Calculated properties

formula & space group & case & method & volume per atom [A^3/atom] & observed \\
\hline
LiPdH & P-6m2 & - & DFT-PBEsol & 11.0 & - \\
Cs2TlBiF6 & Fm-3m & - & DFT (r2SCAN) & 23.5 & volume = 23.01 Å³/atom (diffraction) \\
TaNb4Te4 & I4/m & spin-restricted & DFT (r2SCAN) & 22.1 & - \\
Cu2Al2Si3P7 & C2 & - & DFT (r2SCAN) & 18.5 & - \\
SrF & P4/nmm & - & vdW-DF3-opt2 & 26.5 & - \\
CsGeF3 & R3m & - & DFT (r2SCAN) & 21.3 & - \\
LiSbO3 & Pnma & - & DFT (r2SCAN) & 10.2 & LiSbO3 (Pnna): volume = 10.78 Å³/atom (diffraction) \\
alpha-GaPO4 & - & - & DFT-PBEsol & 12.9 & volume = 12.74 Å³/atom (293 K, diffraction) \\